How well do first-principles methods describe C12H10CuN12 (P-1)?

Volume: calculated: r²SCAN+D3(BJ) 10.35 Å³/atom; PET-OMat-S+D3(BJ) (machine-learned potential) 10.87 Å³/atom; rVV10 10.51 Å³/atom; r²SCAN+rVV10 10.28 Å³/atom | expt.: 10.92 Å³/atom (293 K, diffraction)